Calculated properties

Ni2Ga in P63/mmc
functional: PW91
remark: doubtful
average DOS within approximately ±0.2 eV of the Fermi level: 0.487 states/eV per atom

cinnabar-type mercury selenide, in the HgS lattice
functional: GW (G₀W₀@PBE)
theoretical E_gap: 1.0 eV
measured: unstrained HgSe (F-43m): band gap 0.0 eV (zero-gap material)

InAl7N8 in Cm
functional: PBE0@PBE
theoretical E_gap: 4.6 eV

MoTiS₄ in No. 187, +0.75% shear deformation between [11-20] and [1-100]
functional: r2SCAN+D3(BJ)
energy difference ΔE with respect to the unstrained lattice: 0.211 meV per atom
tangential stress: 0.494 GPa

Sn₂ZnMgO₆ in No. 8
functional: DFT-PBE
theoretical E_gap: 1.7 eV

InGaAl2O6 in Cm
functional: MACE-MPA-0 (machine-learned potential)
incompressibility: 137 GPa

ScGe₂SbTe₅ in No. 156
functional: WC
theoretical E_gap: 0.4 eV

tetragonal tungsten disilicide in No. 139, (001)-plane biaxial strain: -1.5%
functional: DFT-PBE
theoretical E_gap: 0.0 eV
measured: WSi2 (hexagonal, P6222): band gap 0.4 eV (film, resistivity vs temperature)

Ni₅CoFe₆ in No. 123, biaxially strained by +3% in the (001) plane, cell otherwise fixed
functional: DFT-PBEsol
remark: doubtful: the average over energy may be far from the value at the Fermi level itself, and can even change the other way
average DOS within approximately ±0.4 eV of the Fermi level: 0.893 states/eV per atom

Cu₈SbAs₃ in No. 38, (010)-plane biaxial strain: +0.5%
functional: PET-OMAD-S (machine-learned potential)
V/N: 14 Å³/atom

MoTe₂ (molybdenum ditelluride), two-dimensional crystal
functional: revPBE
E_vac − E_VBM: 4.7 eV

CdY in No. 221, in the YZn lattice
functional: DFT-r2SCAN
remark: without LO-TO splitting
highest Γ-point phonon frequency: 164 1/cm

Ba2TiPbO6 in P4/mmm
functional: DFT-PBE
V/N: 15 Å³/atom

Cu₂SrO₂ in No. 141, (001)-plane biaxial strain: -0.8%
functional: DFT-PBE
theoretical direct band gap: 1.771 eV
measured: unstrained Cu2SrO2 (I41/amd): band gap 3.34 eV (polycrystal, spectroscopic ellipsometry)

Cd₃F₂Br₂Cl₂ in No. 69, -1% [010] uniaxial strain
functional: DFT-PBEsol
V/N: 28 Å³/atom

Ti₄ZrN₅ in No. 139
functional: DFT (LDA)
heat of formation: -2.1 eV atom⁻¹